DFT results

calcite-type vanadium borate (space group R-3c, No. 167) by DFT-PBEsol → atomic volume 8.8 A^3/atom [experimental value: volume = 8.64 Å³/atom (diffraction)]
YScO$_3$ (yttrium scandate) (space group R32, No. 155) by AM05 → ΔH$_f$ -3.48 eV per atom
YScAlN$_3$ (space group P3m1, No. 156) by DFT-PBE → harmonic mean of the directional hole effective masses 0.427 m_e, modulus of rigidity (Hill average) 117.6 GPa, Young's modulus (Voigt–Reuss–Hill average) 292.4 GPa, elastic constant C$_{11}$ 353.3 GPa, elastic constant C$_{12}$ 119.5 GPa
ordered Mg$_{0.75}$Zn$_{0.25}$S$_{0.75}$Se$_{0.25}$ (space group Pm, No. 6) by DFT-r2SCAN → average distance from the Mg site to its 4 nearest neighbors 2.467 Å
B2 TiZn by DFT-PBEsol → ΔH$_f$ -0.21 eV per atom
Na$_3$Li$_3$Cl$_4$I$_2$ (space group P2/m, No. 10) by PET-MAD-S 1.6+D3(BJ) (machine-learned potential) → atomic volume 22.1 A^3/atom
cubic rubidium hexabromostannate, on the lattice of K2SnBr6 by DFT (LDA) → calculated lowest direct band-gap energy E$_{dir}$ 0.748 eV
WMo$_6$CrN$_8$ (space group Pm, No. 6) by revPBE → average DOS within approximately ±0.4 eV of the Fermi level 0.456 states/eV per atom